Simulation summary

compound & symmetry & case & method & remark & result & expt. \\
\hline
Pd2Si & P-62m & P = 2.5 GPa & DFT-PBEsol & - & volume 14 Å³ per atom & Pd2Si (P-62m) at ambient pressure: volume = 13.94 Å³/atom (diffraction) \\
Ba3YFeO6 & R-3c & - & PBE+U & - & formation enthalpy -3.0 eV atom⁻¹ & - \\
K2TaVO6 & P4/mmm & - & DFT-PBE & doubtful: the gap is so narrow that the bands may be crossed or inverted & calculated energy band gap 0.1 eV & - \\
La2TiRuO6 & P4/mmm & - & DFT-PBEsol & - & DOS near E_F (about ±0.2 eV) 0.296 states/eV per atom & - \\
LiAg2Al & Pm-3m & - & DFT-PBE & - & formation enthalpy -0.2 eV atom⁻¹ & - \\
Ti2Se3Te & P3m1 & - & PBE+D3(BJ) & - & volume 22 Å³ per atom & - \\
Zn3InGaO6 & R3m & P = 6 GPa & WC & - & harmonic mean of the directional hole effective masses 0.974 m_0 & - \\
ZrTi3O8 & P2/m & - & SevenNet-0 (machine-learned potential) & - & formation enthalpy -3.1 eV atom⁻¹ & - \\